DFT results

crystal; symmetry; case; method; remark; result; lab value
HgMg₃S₃Se; P3m1, trigonal; (112̄0)-oriented surface, d_slab = 10.3 Å; WC; -; electron affinity 3.72 eV; -
SnSi₄Ge₅; Cm, monoclinic; V_Ge⁰ (site 3 of 5), relative to the pure elements, supercell of 30 atoms; PBE; -; defect formation energy 1.94 eV; -
B2 CoFe; -; (110)-oriented surface, d_slab = 12.1 Å; PBE; -; "DOS near E_F (about ±0.2 eV) 0.635 states/eV per atom; spin polarization around the Fermi energy -47.41 %; highest spin moment of any atom 2.899 μB"; -
Cd₂Mg₅Hg₃S₈TeSe; Pm, monoclinic; -; PBEsol; -; "average nearest-neighbor distance around Hg (CN = 4) 2.585 angstrom; average nearest-neighbor distance around Mg (CN = 4) 2.516 angstrom"; -
MnFeSSe; Pmm2, orthorhombic; -; vdW-DF-cx; -; "DOS near E_F (about ±0.2 eV) 0.981 states/eV per atom; Fermi-surface average of v_F 2.160 10⁵ m/s; spin polarization around the Fermi energy -55.60 %; highest spin moment of any atom 1.318 μB"; -
AgCu₃O₂; R3̄m, rhombohedral; (0001)-oriented surface, d_slab = 12.5 Å; LDA; -; VBM depth below vacuum 5.84 eV; -
brookite TiO₂; Pbca, orthorhombic; (010)-oriented surface, d_slab = 9.2 Å; PBEsol; -; VBM depth below vacuum 7.92 eV; TiO2 (phase not stated): ionisation energy = 7.3 eV
Ta₂VCN₂; Amm2, orthorhombic; -; MACE-MPA-0 (machine-learned potential); -; cell volume per atom 11.1 Å^3/atom; -
GaAlPN; Pmm2, orthorhombic; Ga_Al⁰, relative to the pure elements, supercell of 32 atoms; PBEsol; -; defect formation energy 0.99 eV; -
CoCuAl; F4̄3m, cubic; (110)-oriented surface, d_slab = 5.9 Å; PBEsol; doubtful; "DOS near E_F (about ±0.2 eV) 0.908 states/eV per atom; spin polarization around the Fermi energy -40.40 %; highest spin moment of any atom 1.397 μB"; -
Ru₂Pt; R32, rhombohedral; V_Ru⁰ (next to 4 Pt and 8 Ru), 24-atom supercell, Pt-rich conditions; r2SCAN; -; defect formation energy 1.54 eV; -
Au₂O₃; Fdd2, orthorhombic; -; HSE06@PBE; -; calculated direct band gap 2.637 eV; -
W₂Se₃Te; Pmc2₁, orthorhombic; 2D form, 1 monolayer; HSE06@PBE; -; calculated direct band gap 1.939 eV; -
hcp Re; P6₃/mmc, hexagonal; -; r2SCAN; doubtful; Fermi-surface average of v_F 5.157 10⁵ m/s; -
TiHfCN; R3m, rhombohedral; V_Ti⁰, periodic cell with 28 atoms; r2SCAN; -; DOS near E_F (about ±0.4 eV) 0.189 states/eV per atom; -
Ge₂Si₃C₃Sn₂; R3m, rhombohedral; Sb_Sn (3-fold site), 1-in-8 replacement; PBE; -; "length of lattice vector a 3.641 angstrom; c 45.11 angstrom; average of the 3 shortest interatomic distances from the doping site 2.227 angstrom; relative change in volume per atom 0.535 %"; -
TaMo₄; I4/m, tetragonal; (110)-oriented surface, d_slab = 9.9 Å; LDA; -; surface formation energy 3.55 J m-2; -
Mg₃ZnO₄; R3̄m, rhombohedral; (112̄0)-oriented surface, d_slab = 7.6 Å; r²SCAN+D4; -; electron affinity 3.03 eV; -
Al₄PN₃; P4̄3m, cubic; -; PBE; -; "Voigt–Reuss–Hill shear modulus 86.35 GPa; isotropic Young's modulus in the Voigt–Reuss–Hill (VRH) scheme 216.2 GPa; max. Γ phonon freq. (computed cell) 577.4 cm-1; polycrystalline Poisson's ratio ν (Hill average) 0.252; hardness (Vickers, empirical estimate) 13.04 GPa; polycrystalline longitudinal sound velocity 9.441 km/s"; -
WC-type NbN; -; (112̄0)-oriented surface, d_slab = 7.4 Å; vdW-DF; -; work function φ 3.73 eV; NbN (phase not stated): work function = 3.92 eV
Sb₂Se₃; Pnma, orthorhombic; 2D form, 4 layers thick; LDA; doubtful; m_e* 0.25 m₀; -
In₂BAs₃; P3m1, trigonal; (112̄0)-oriented surface, d_slab = 8.1 Å; PET-MAD-S 1.6 (machine-learned potential); -; surface formation energy 0.25 J m-2; -
M'-YTaO₄; -; V_Y⁰, periodic cell with 24 atoms; revTPSS; -; "calculated width of the largest electronic gap close to E_F 2.940 eV; calculated highest occupied to lowest unoccupied eigenvalue gap 0.254 eV"; YTaO4 (P2/c): optical gap = 5.1 eV (at an unstated temperature, from absorption and luminescence, on a powder)
HfTi₂GeO₈; Pmmm, orthorhombic; V_Ti⁰ (site 2 of 2), periodic cell with 36 atoms; PBE; doubtful: the moment doesn't fit the electron count, so bands are partly filled on this k-mesh; "net spin magnetic moment per cell 3.861 μB; highest spin moment of any atom 0.320 μB"; -